When the (111) surface of diamond-cubic Ge (space group Fd-3m) is calculated with r²SCAN, the γ_surf is 1.35 J m-2. When it is measured, the surface energy is 1.06 J/m² ((111) face, near liquid nitrogen temperature). We ran r²SCAN on Sc2CuSi3 (space group Fmmm) and found that its average volume per atom is 16.4 Å^3/atom. We ran r²SCAN on calcium digermanide (space group P-3m1) and found that its total magnetic moment per atom is 0.00 μB per atom. When Cd2Sn2SbAs3 (space group C2) is calculated with r²SCAN+rVV10, the ΔE_f is -0.14 eV/atom. When a (10-2)-oriented ZrFe3Ge2 surface (space group P21/m) is calculated with r²SCAN, the γ_surf is 1.53 J m-2. We ran r²SCAN+rVV10 on a (130)-oriented Ga2TeS2 surface (space group Cc) and found that its γ_surf is 0.52 J m-2. When Sc3AlO6 (space group R-3) is calculated with r²SCAN, the computed E_P at the smallest direct gap is 0.00 eV. We ran r²SCAN on KMnTe2 (space group I-4m2) and found that its total magnetic moment per atom is 1.00 μB per atom. We ran r²SCAN on Y4ThN5 (space group I4/m) and found that its mass density is 7.16 g/cm³, its signed distance to the hull of all other phases (positive above) is 3 meV atom⁻¹, its cohesive energy E_c is 6.55 eV/atom and its D(E_F) is 0.15 per eV per atom. When ordered Sr0.5Ca0.5Si2 (space group I-4m2) is calculated with r²SCAN, the ΔE_f is -0.40 eV/atom. When ordered In1.75Ga0.25O3 (space group C2/c) is calculated with HSE, the average volume per atom is 12.6 Å^3/atom. We ran G₀W₀@r²SCAN on karrooite (MgTi2O5) (space group Cmcm) and found that its minimum vertical gap from one-shot GW before the excitonic correction is 4.99 eV. When Nb3Se5Br7 (space group P21/m) is calculated with a photodiode's simulation (drift-diffusion, with HSE06's gap and AMSET on r²SCAN's bands), the photodiode cut-off frequency is 0.38 GHz, the bandwidth × quantum efficiency is 0.38 GHz, the saturation current density J_sat is 17.5 A/cm² and the quantum efficiency at a wavelength of 355 nm is 100 %. When Ni (space group Fm-3m) (no spin) is calculated with r²SCAN+rVV10, the mass density is 9.48 g/cm³, the cohesive energy E_c is 4.79 eV/atom and the D(E_F) is 3.385 per eV per atom. Measurements on Ni (Fm-3m) find a density of 8.8 g/cm³ and a cohesive energy of 102.8 kcal/mol (298 K). We ran r²SCAN+rVV10 on the (2-1-11) surface of Cs6HgO2 (space group P-31m) and found that its γ_surf is 0.13 J m-2. When LiCu2Se2 (space group P-3m1) is calculated with r²SCAN, the ΔE_f is -0.55 eV/atom. We ran r²SCAN with the gap of HSE06, with independent particles on Cu2GaAlS4 (space group I-4) and found that its imaginary part of the film's refractive index at 193 nm is 1.02 and its n (film, λ = 193 nm) is 2.60. When Mg2Cd2TeSe3 (space group C2) is calculated with HSE, the computed band gap is 2.38 eV. When NaAlPH (space group P63mc) (temperature: 300) is calculated with Boltzmann equation in PBEsol, the average lattice thermal conductivity at 300 K from the Boltzmann transport equation (PBEsol) is 4.24 W/m-K, the phonon thermal conductivity κ_ph in the direction where it is lowest, from the Boltzmann equation with the PBEsol functional at 300 K is 2.40 W/m-K, the PBEsol-BTE phonon thermal conductivity anisotropy factor (maximum/minimum) at T = 300 K is 2.15, the mean frequency-normalised phonon broadening at 300 K from Boltzmann transport with the PBEsol functional is 1.96 % and the relative contribution of phonon coherences to the lattice thermal conductivity at 300 K (BTE, PBEsol) is 3.10 %. We ran r²SCAN on a (061)-oriented MgZr8 surface (space group Cmcm) and found that its γ_surf is 1.65 J m-2. When a (100)-oriented half-Heusler MgPdSb surface is calculated with GGA-PBEsol, the vacuum work function is 4.34 eV. We ran r²SCAN on a (001)-oriented CaTi2O5 surface (space group Cmcm) and found that its γ_surf is 0.92 J m-2. We ran r²SCAN on a (11-20)-oriented benitoite-type BaTiSi3O9 surface and found that its ionization energy is 6.47 eV. We ran r²SCAN on La2InGa2 (space group Cmmm) and found that its total magnetic moment per atom is 0.00 μB per atom. We ran GGA-PBEsol on Sc3Se2S2 (space group C2/m) and found that its electron-phonon resistivity at 300 K is 28.7 μΩ cm. When HfTaC2 (space group R-3m) is calculated with the Boltzmann equation for a metal (on r²SCAN's electron-phonon coupling, with PBEsol's spin-orbit correction), the electron λ_mfp (300 K, r2SCAN, any SOC correction applied) is 6.2 nm, the resistivity due to electron-phonon scattering at 300 K is 17.17 μΩ cm, the electrical resistivity of a square nanowire 8 nm wide at 300 K (r2SCAN, with any SOC correction) is 30.4 μΩ cm, the r2SCAN Drude scattering time τ of electrons at 300 K, including any SOC correction is 7.0 fs, the resistivity anisotropy ρ_max/ρ_min (r2SCAN, with any spin-orbit correction) is 1.12 and the ρ_ph(300 K) along the best-conducting direction (r2SCAN, SOC-corrected where applicable) is 15.98 μΩ cm. We ran r²SCAN on a (010)-oriented Ta13W3 surface (space group Amm2) and found that its γ_surf is 2.76 J m-2. We ran HSE on Bi3SbO7 (space group Cmcm) (carriers: both) and found that its smallest vertical energy difference, up to 5 eV, between the electron band and the next band near the conduction band edge in HSE06 is 0.40 eV, its smallest eigenvalue of the HSE06 hole effective mass tensor is 1.28 m0, its HSE06-calculated hole mass m_h along the highest-mass direction is 5.44 m0, its assured hole DOS mass m_dh calculated with the HSE06 hybrid functional is 3.56 m0, its HSE06 hole complexity factor is 2.1 and its assured hole Fermi surface complexity factor (HSE06) is 2.1. When AuInTe2 (space group Ibam) is calculated with r²SCAN, the ion-clamped dielectric constant (r²SCAN) is 9.75. We ran r²SCAN on laurite (ruthenium disulphide) and found that its ion-clamped dielectric constant (r²SCAN) is 14.44. When pyrochlore gadolinium zirconate is calculated with HSE06, on the structure from r²SCAN, the ε_∞ (HSE06) is 4.19. We ran r²SCAN, from the Fermi surface on 1T-TiSe2 (space group P-3m1) and found that its ⟨ħω_p⟩ is 2.01 eV. Experiment gives it a plasma energy of 0.992 eV (single crystal, in the basal plane, 300 K, Drude-Lorentz fit to infrared reflectance).